{"formula": "PbPtTe", "sg": "Pca21", "xc": "DFT-r2SCAN", "magnetic moment [Bohr magnetons per atom]": 0.0}
{"formula": "SrMg2P2", "sg": "P-3m1", "xc": "DFT-r2SCAN", "magnetic moment [Bohr magnetons per atom]": 0.0}
{"formula": "Tl₂CsBr₃", "sg": "P3̄m1", "xc": "r²SCAN+rVV10", "magnetic moment [Bohr magnetons per atom]": 0.0}
{"formula": "ordered RbAlSe₁.₅S₀.₅", "sg": "P1", "xc": "r²SCAN+rVV10", "magnetic moment [Bohr magnetons per atom]": 0.0}
{"formula": "vacancy-ordered double perovskite SnCs₂Cl₆", "sg": "Fm3̄m", "xc": "r²SCAN+rVV10", "magnetic moment [Bohr magnetons per atom]": 0.0}
{"formula": "TlBOF2", "sg": "Pnma", "xc": "DFT-r2SCAN", "magnetic moment [Bohr magnetons per atom]": 0.0}
{"formula": "ordered Sr₀.₅Ca₀.₅Se₀.₅S₀.₅", "sg": "P4mm", "xc": "vdW-DF-cx", "magnetic moment [Bohr magnetons per atom]": 0.0}
{"formula": "LaMn2Ge2", "sg": "I4/mmm", "expt.": "saturation moment per atom = 0.624 μB (single crystal, 10 K, SQUID magnetometry)", "xc": "DFT-PBEsol", "magnetic moment [Bohr magnetons per atom]": 0.0}
{"formula": "ZnNa₄As₂", "sg": "R3̄m", "xc": "r²SCAN+rVV10", "magnetic moment [Bohr magnetons per atom]": 0.0}
{"formula": "RuLa₂LiO₆", "sg": "P2₁/c", "xc": "DFT-PBE", "magnetic moment [Bohr magnetons per atom]": 0.0}
{"formula": "Cr₄GaSe₈", "sg": "F4̄3m", "xc": "DFT-r2SCAN", "magnetic moment [Bohr magnetons per atom]": 0.8}
{"formula": "Cu5Fe3S6Cl2", "sg": "P63mc", "xc": "DFT-r2SCAN", "magnetic moment [Bohr magnetons per atom]": 0.0}